[SevenNet-0 (machine-learned potential)] Ta2O5 [Cmmm], -0.75% uniaxial strain along [010]: E_strain = 0.608 meV/atom, uniaxial tensile stress (negative in compression) = -1.875 GPa
[rigid-ion Morse (force field)] cubic nickel(II) chromite: volume per atom = 10.5 Å³/atom [observed: volume 10.24 Å³/atom (302 K, diffraction)]
[rev-vdW-DF2] h-BN [P63/mmc], -2% biaxial strain in the (0001) plane: ε_⊥ (normal to the (0001) plane) = -0.330 %
[GFN1-xTB (tight binding)] Al2PAs [#160], at 1.5 gigapascals: volume per atom = 21.0 Å³/atom